According to PET-OMat-S (machine-learned potential), AlB3P3As [Cm, No. 8] has a Debye temperature from elastic constants of 703.6 K.
According to PBEsol, PbSi6C3Ge4 [Imm2, No. 44] has a ΔEf of 0.34 eV/atom.
At the HSE06 level, Al8PAs4Sb3 [R3m, No. 160] (same cell size and shape as Ga8PAs4Sb3) shows a calculated electronic band gap of 1.08 eV.
At the EAM (force field) level, Ti5MoCo4 [P4/mmm, No. 123] shows a frequency of the lowest Γ-point optical mode (negative values denote imaginary frequencies) of 75.64 cm-1.
At the r2SCAN level, VCo3 [Pm-3m, No. 221] ((001) in-plane biaxial strain of +2.4%) shows a ρ of 8.770 g cm⁻³, a ⟨dNN⟩ of 2.462 Å, a shortest V nearest-neighbour distance of 2.462 Å, a longest V–X distance (X = first-shell neighbor) of 2.518 Å and a strain along the (001) plane normal of -2.173 %.
At the SevenNet-l3i5 (machine-learned potential) level, BaAg2Sn3 [P6/mmm, No. 191] (remark: without LO-TO splitting) shows a highest-frequency Γ mode without LO–TO splitting of 94 cm-1.
According to PET-OMat-S (machine-learned potential), Lu4FeZn3 [P4/mmm, No. 123] has a bulk modulus B of 62 GPa.
At the PBEsol level, NpCo2 [Fd-3m, No. 227] (remark: doubtful: the run may have ended in a false, metastable or unconverged electronic or spin state) shows an average volume per atom of 12.7 Å3/atom. In the lab, NpCo2 (Fd-3m) shows a volume of 14.56 Å³/atom (diffraction).
At the revTPSS level, Nb4Ru2NiAl9 [P4mm, No. 99] shows an electronic DOS in a window of about ±0.4 eV centered on the Fermi energy of 0.677 states/eV per atom.
At the HSE06 level, In2LaPt [Cmcm] shows an average volume per atom of 23.7 Å3/atom.
According to HSE06, LaYO3 [R-3, No. 148] ((11-20) in-plane biaxial strain of +1.5%) has a calculated direct band gap of 5.918 eV, a strain-induced change in total energy of 3.980 meV atom⁻¹ and an average of the two in-plane principal stresses (tension taken as positive) of 2.607 GPa.
At the PET-MAD-S 1.6 (machine-learned potential) level, Pb3ZnS2Se2 [R3m, No. 160] shows an average volume per atom of 25.7 Å3/atom.
At the vdW-DF3-opt1 level, BeCaO2 [I-42d, No. 122] ((001) in-plane biaxial strain of +0.5%) shows a strain-induced change in total energy of 0.373 meV atom⁻¹ and an average of the two in-plane principal stresses (tension taken as positive) of 1.336 GPa.
According to HSE12, Fe2Co3Pt2Ni [I-4m2] has an electronic DOS in a window of about ±0.2 eV centered on the Fermi energy of 0.328 states/eV per atom, a spin polarisation near the Fermi level of -47.06 % and a maximum local spin moment of 3.424 Bohr magnetons.
According to WC, RbLi2LaCl6 [R-3, No. 148] has a calculated direct band gap of 4.907 eV.
According to PBEsol, CaAgF4 [I4/mcm, No. 140] has an average volume per atom of 13.7 Å3/atom.
At the HSE06 level, Y3Zn2Ga [P-3m1, No. 164] shows an average volume per atom of 23.0 Å3/atom.
According to SOGGA, ZrRhAl5 [P4/mmm, No. 123] has an electronic DOS in a window of about ±0.2 eV centered on the Fermi energy of 0.327 states/eV per atom, a Voigt–Reuss–Hill shear modulus of 77.98 GPa, a Young's modulus (Voigt–Reuss–Hill average) of 193.4 GPa, a c11 of 238.5 GPa, a c12 of 48.53 GPa and a c13 of 74.47 GPa.
At the PET-OMat-S (machine-learned potential) level, KAgCl3 [R-3c] (+1.6% biaxial strain in the (0001) plane, other dimensions held) shows a strain-induced change in total energy of 3.000 meV atom⁻¹ and an average of the two in-plane principal stresses (tension taken as positive) of 1.085 GPa.
According to r2SCAN, MoCu3 [P63/mmc, No. 194] has a ΔEf of 0.37 eV/atom.
According to GFN1-xTB (tight binding), B7N3P3As [Imm2, No. 44] (+1.6% [001] uniaxial strain) has a calculated electronic band gap of 1.75 eV.
According to PBEsol, RbPbRhF6 [F-43m] (at 2 GPa) has a CBM effective mass of 0.80 m_e.
At the PET-OMat-S (machine-learned potential) level, PtCu2Al3 [P-3m1, No. 164] shows a bulk modulus B of 137 GPa.
According to HSE06, SnHg2Be3Se6 [C2, No. 5] (remark: doubtful: it includes the strain energy of another functional's geometry) has a ΔEf of -0.41 eV/atom.